Simulation summary

[r2SCAN+rVV10] tetragonal Cu2EuKTe4 in P4mm: plasma frequency = 4.12 eV, rms Fermi velocity = 5.75 ×10⁵ m/s, resistivity times mean free path = 28.2 ×10⁻¹⁶ Ω m², lowest plasma frequency = 0.19 eV, highest plasma frequency = 5.05 eV, resistivity times mean free path along best axis = 18.9 ×10⁻¹⁶ Ω m²
[r2SCAN] rhombohedral Sc2O3 in R-3: shear modulus = 87.0 GPa, Young's modulus = 219 GPa, Poisson ratio = 0.26, density = 3.72 g/cm³, hydrostatic bulk modulus = 147 GPa, universal anisotropy index = 0.35 [experiment: Sc2O3 (Ia-3): Poisson's ratio 0.288 (polycrystal, 99.8% dense, ultrasonic pulse-echo), density 3.84 g/cm³ (ceramic, 298 K), bulk modulus 154 GPa; Sc2O3 (cubic, Ia-3): shear modulus 90 GPa (293 K), Young's modulus 200 GPa]
[r2SCAN+rVV10] YCuSnTe3 in P21/m: hole mass (along b) = 0.42 m_e, hole mass (at 5° from [101]) = 2.1 m_e, hole mass (at 2° from [10−1]) = 2.7 m_e
[r2SCAN+rVV10] C35H24N2O14Rh2 in P-1: formation energy = -0.4 eV per atom
[r2SCAN] orthorhombic ZnPt2Ba2 in Fdd2: plasma frequency = 2.36 eV, rms Fermi velocity = 3.61 ×10⁵ m/s, resistivity times mean free path = 34.0 ×10⁻¹⁶ Ω m², lowest plasma frequency = 2.03 eV, highest plasma frequency = 2.74 eV, resistivity times mean free path along best axis = 26.1 ×10⁻¹⁶ Ω m²
[r2SCAN+U] hexagonal U3Rb3Ge2O13 in P-62c: electrons per atom (filled shells, Rb 4p) = 6.0, band centre from the valence band top (filled shells, Rb 4p) = -10.01 eV, electrons per atom (filled shells, U 6d) = 1.6, band centre from the valence band top (filled shells, U 6d) = -3.75 eV, electrons per atom (filled shells, U 5f) = 2.5, band centre from the valence band top (filled shells, U 5f) = -1.52 eV
[r2SCAN] hexagonal ReCaBaN3 in P6_3/mmc: volume = 19 Å³ per atom
[HSE06] monoclinic RhH2Cl6 in C2/c: sizes of the largest moments within atomic spheres (Rh) = 0.52 μB, sizes of the largest moments within atomic spheres (Cl) = 0.13 μB
[r2SCAN+U] MnV2O6 in C2/c: energy above hull = 0.0 meV/atom, density = 3.32 g/cm³
[r2SCAN] orthorhombic MnTaP in Pnma: log moment slope with log volume = 2.39, hydrostatic bulk modulus = 199 GPa
[r2SCAN] Ca2In8Al in P4/mmm: mean Bader basin volume (Ca) = 14.7 Å³, mean Bader basin volume (In) = 29.6 Å³, mean Bader basin volume (Al) = 16.5 Å³
[r2SCAN] NbMnAs2 in Pnma: field gradient Vzz (Nb) = -3.90 ×10²¹ V/m², field gradient's asymmetry (Nb) = 0.23, quadrupole coupling size (Nb) = 30.1 MHz, highest NQR line (Nb) = 5.00 MHz, field gradient Vzz (Mn) = -1.35 ×10²¹ V/m², field gradient's asymmetry (Mn) = 0.21